Computed values

| Compound | Symmetry | System | expt. | Method | Remark | Result |
|---|---|---|---|---|---|---|
| PtHfGe2(100) surface | Pmn21 | 7.7 Å film | - | DFT-r2SCAN | - | density of electronic states g(E) within roughly 0.2 eV on either side of the Fermi level 0.585 states/eV per atom |
| Zn5S3SeTe(010) surface | Imm2 | 3.9 Å film | - | DFT-r2SCAN | - | conduction band minimum below the vacuum level 3.06 eV |
| ScCdZnCuS4 | I-4 | - | - | DFT-PBEsol | - | average volume per atom 21.0 Å3/atom |
| AgP2VSe6 | C2 | - | - | rev-vdW-DF2 | doubtful: the cells may differ in a second way, such as a distortion that only some of them made, so their differences needn't come from the stated change | heat of formation -0.23 eV atom⁻¹ |
| SnGeSi4 | P-1 | neutral Si_Ge, 36-atom cell | - | DFT-PBEsol | - | average outward relaxation of the first-neighbor shell around the defect -0.034 Å; largest displacement of a host atom 0.037 Å |
| Al4Ir2Ru2Mo | P3m1 | - | - | DFT-r2SCAN | - | density of electronic states g(E) within roughly 0.4 eV on either side of the Fermi level 0.691 states/eV per atom |
| WTaGeSi3(010) surface | Amm2 | 4.6 Å film | - | PET-OMat-S (machine-learned potential) | - | surface energy per unit area 1.74 J/m^2 |
| TiSiC2(11-20) surface | P3m1 | 8.1 Å film | - | DFT-PBE | - | ionization potential 4.30 eV |
| TaTiGe2Si2(100) surface | C2 | 6.5 Å film | - | DFT-PBE | - | workfunction 4.28 eV |
| YCo2B2 | I4/mmm | Fe substituting for Co, 1 in 10 | - | MACE-MPA-0 (machine-learned potential) | - | energy of substitution 0.20 eV |
| Ge5Si9 | R3m | - | - | DFT-r2SCAN | - | computed maximum bandgap in the neighbourhood of the Fermi energy 0.614 eV; computed energy gap between occupied and unoccupied states 0.614 eV |
| Sn3SSe5 | Cm | - | Sn3SSe5 (alloy, P-3m1): optical gap 1.41 eV (300 K, piezoreflectance) | PBEsol+D3 | - | computed minimum direct energy gap 0.742 eV |
| Ga2AlScS6 | R3 | - | - | DFT (LDA) | doubtful: it includes the strain energy of another functional's geometry | E_mix (ref. ScGaS3 and AlGaS3, both R3c) 4.563 meV/atom |
| anatase-type SnO2 | - | - | SnO2 (P42/mnm): volume 11.91 Å³/atom (diffraction) | CHGNet 0.3.0 (machine-learned potential) | - | average volume per atom 14.3 Å3/atom |
| K3SbO4 | P2/c | Na substituting for K (site 2 of 3), 1 in 12 | - | DFT-PBEsol | - | computed maximum bandgap in the neighbourhood of the Fermi energy 2.000 eV; computed energy gap between occupied and unoccupied states 2.000 eV |
| RuCuAl4 | I422 | - | - | PET-MAD-S 1.6 (machine-learned potential) | - | heat of formation -0.36 eV atom⁻¹ |
| Bi2Mg2Ca(0001) surface | P-3m1 | 22.8 Å film | - | DFT-PBE | - | conduction band minimum below the vacuum level 3.29 eV |
| GaAlIn2S2Te2 | C2 | - | - | DFT-PBE | - | hole eff. mass (directional harmonic avg.) 0.437 m_0; maximum zone-centre vibrational frequency of the computational cell 294.1 cm⁻¹ |
| orthorhombic HfPbO3 | Pbam | Al_Pb (4-fold site), 1 in 8 | - | SevenNet-l3i5 (machine-learned potential) | - | energy of substitution -1.49 eV |
| 1T-NiTe2(10-10) surface | - | 13.3 Å film | - | DFT-PBE | - | surface energy per unit area 0.42 J/m^2 |
| WS2 | - | 2D form | - | rev-vdW-DF2 | - | ionization potential 5.91 eV |
| chalcopyrite In0.5Ga0.5P(110) surface | - | 8.0 Å film | - | HSE06@PBE | - | conduction band minimum below the vacuum level 3.75 eV |
| L12 Fe3Ni | Pm-3m | (111) surface, 6.2 Å film | - | MEAM (force field) | - | surface energy per unit area 2.01 J/m^2 |
| Si2CN4(100) surface | Aea2 | 8.3 Å film | - | DFT (LDA) | - | computed minimum direct energy gap 3.555 eV |
| face-centered cubic Au | - | Ni_Au, 1 in 27 | - | DFT (LDA) | - | density of electronic states g(E) within roughly 0.4 eV on either side of the Fermi level 0.342 states/eV per atom |
| Sn2Hf2Te3SSe4 | P1 | - | - | DFT-r2SCAN | - | hole eff. mass (directional harmonic avg.) 0.787 m_0; E_mix (ref. HfSnS2Se2 and HfSnTe2Se2, both C2) 4.064 meV/atom |
| L12 Co3Ta | - | - | - | DFT-PBEsol | - | heat of formation -0.25 eV atom⁻¹ |
| Pb5SSe2Te2(11-20) surface | R3m | 8.8 Å film | - | vdW-DF-C09 | - | computed band gap 1.03 eV |
| Zn3SeTe2(11-20) surface | P3m1 | 8.4 Å film | - | HSE06@PBE | - | conduction band minimum below the vacuum level 3.24 eV |
| BiCo4Zr4Sb3 | P-43m | - | - | PET-OMat-S (machine-learned potential) | - | compression modulus 117 GPa |
| L11 CuPt | R-3m | - | - | PET-OMAD-S (machine-learned potential) | - | heat of formation -0.16 eV atom⁻¹ |
| ordered W0.25Mo0.75Se2 | Pmm2 | neutral Mo_Se (site 1 of 4), 24-atom cell, from the pure elements | - | DFT-r2SCAN | doubtful: it includes the strain energy of another functional's geometry | ΔEf 4.84 eV |